Computed values

GeCo in Pm-3m by DFT (PBE) → lattice constant a 2.928 Å, density 8.700 g/cm³, mean distance to the nearest neighbour 2.536 Å, shortest distance between two atoms 2.536 Å; vs observed: GeCo (Ni3Sn4 type, C2/m): density = 8.24 g/cm³ (pycnometric)
NbVO5 in Cc, chlorine replacing oxygen (Cl_O) (site 5 of 5), site fraction 1/20 by DFT (PBEsol) → substitution energy 1.9 eV
ZnTe(110), 17.5 Å thick film by DFT (PBE) → surface energy 0.2 J/m2; vs observed: surface energy = 0.56 J/m² ((110) face, fracture energy, fracture experiments)
vacancy-ordered double perovskite Cs2ZrI6, tantalum replacing zirconium (Ta_Zr), site fraction 1/4 by DFT (PBEsol) → net spin moment of the cell 1.001 μB, largest spin moment on one atom 0.616 μB
PdSe2(110) in Pa-3, 8.8 Å thick film by DFT (PBE) → mean distance to the nearest neighbour 2.450 Å, distance between the film's outermost nuclei 8.653 Å, shortest distance between two atoms 2.364 Å
Ca2AgGe(010) in Amm2, 7.7 Å thick film by DFT (PBEsol) → mean distance to the nearest neighbour 2.812 Å, distance between the film's outermost nuclei 5.997 Å, shortest distance between two atoms 2.499 Å
GaSn(100) in I-4m2, 16.6 Å thick film by DFT (LDA) (remark: doubtful: it includes the strain energy of another functional's geometry) → surface energy 0.5 J/m2
InAl3C3 in P-6m2, thallium replacing indium (Tl_In), site fraction 1/4 by DFT (LDA) → lattice constant a 3.376 Å, lattice constant c 9.387 Å, mean distance from the doped site to its 2 nearest neighbours 2.106 Å, change in volume per atom 0.297 %
In3AlP4 in P3m1, (11-20) surface, 6.1 Å film by DFT (PBEsol) → theoretical band gap 1.2 eV; vs observed: In3AlP4 (alloy, P63mc): band gap = 2.05 eV (nanostructure, 300 K, cathodoluminescence)
ordered Ta0.5Nb0.5C(10-10) in P-3m1, 16.2 Å thick film by r2SCAN+SOC → theoretical band gap 0.0 eV
ReSTe(001) in F-43m, 10.0 Å thick film by WC (remark: doubtful: it includes the strain energy of another functional's geometry) → surface energy 0.6 J/m2
MgO in Fm-3m, (001) surface, 12.6 Å film by DFT (PBEsol) → mean distance to the nearest neighbour 2.103 Å, distance between the film's outermost nuclei 10.60 Å, shortest distance between two atoms 2.092 Å